Formula, Space group, Functional, Result, experiment
Ag5Cu2F12, C2/m, DFT (r2SCAN), nearest-neighbour bond length d(Cu–F) 1.88 angstrom; nearest-neighbour bond length d(Ag–F) 2.10 angstrom, -
rhombohedral BaSrBiAt, R3m, r2SCAN+rVV10 shifted to the HSE06 gap, calculated excess of the optical onset over the energy gap 0.09 eV; optical absorption edge at 10 μm⁻¹ (direct transitions only) 1.89 eV; 589 nm absorption coefficient due to k-conserving transitions 15 per μm; maximum theoretical PV efficiency for a 0.5-micrometer-thick absorber (direct absorption only) 30.4 %, -
YSc2CuAl3Ge2, Amm2, DFT (r2SCAN), ρλ along the worst axis 27.0 ×10⁻¹⁶ Ω m², -
orthorhombic Cd2ZnSe2S, Cmc2_1, r2SCAN+rVV10, band gap pressure coefficient 47.2 meV/GPa; calculated band gap volume deformation potential -2.91 eV; calculated volume deformation potential of the minimum direct band gap -2.91 eV; bulk modulus −V(∂P/∂V) 61.6 GPa, -
triclinic C26H34N4O10, P-1, r2SCAN+rVV10, effective mass of electrons 18.00 m₀, -
Sr2O(OH)2, P-3m1, hybrid DFT (HSE06), calculated smallest valence-to-conduction band separation at the same k-point 5.06 eV; calculated E_gap with SO coupling 5.04 eV, -
triclinic C2H7O8P2Yb, P-1, r2SCAN+rVV10, width of the fully spin-polarized energy window below the VBM 0.01 eV; absolute difference between majority- and minority-spin CBM energies 4.88 eV, -
monoclinic Tl3ThF7, Cm, DFT (r2SCAN), volume per atom 20.8 Å3/atom, "Tl3ThF7 (P21/m): volume 17.95 Å³/atom (293 K, diffraction)"